At the GGA-PBE level, TiHfPbSrO$_6$ [I$\bar{4}$] (remark: doubtful) shows an average electron effective mass of 0.85 mₑ.
According to GGA-PBE, A15 Ta$_3$Ge has a density of states within about 0.2 eV of the Fermi energy of 1.086 states/eV per atom.
At the GGA-PBEsol level, RhCuAl2 [P4/mmm] (-2% biaxial strain in the (001) plane) shows a lattice parameter a of 2.912 angstrom, a cell parameter along the c axis of 6.126 angstrom, a mass density of 7.045 g/cm^3, an avg. NN distance r$_{NN}$ of 2.566 angstrom, a shortest Al–neighbor distance in the first coordination shell of 2.566 angstrom and a distance from Al to its farthest first-shell neighbor of 2.566 angstrom.
According to GGA-PBEsol, rock-salt scandium nitride [Fm$\bar{3}$m] has a bulk modulus B of 214 GPa. In experiments on it, the bulk modulus is 221 GPa (powder, synchrotron XRD in a diamond anvil cell to 53.9 GPa).